Within PET-MAD-S 1.6 (machine-learned potential), potassium bromoplatinite (K2PtBr4) in P4/mmm, #123 (under biaxial strain of +1% in the (001) plane) is found to have a volume of 34 Å³ per atom. Within PBEsol+D3(BJ), CaMg2Sb2 in P-3m1, #164 is found to have a volume of 26 Å³ per atom. In experiments on it, the volume is 28.51 Å³/atom (diffraction). GaBP2 in P-4m2, #115 was studied in PBE, where its volume equals 16 Å³ per atom. hexagonal-diamond Ge in P63/mmc (at 6 GPa) was studied in GFN1-xTB (tight binding), where its volume equals 23 Å³ per atom. When Ge (Fd-3m) at ambient pressure is measured, the volume is 22.64 Å³/atom (298 K, diffraction).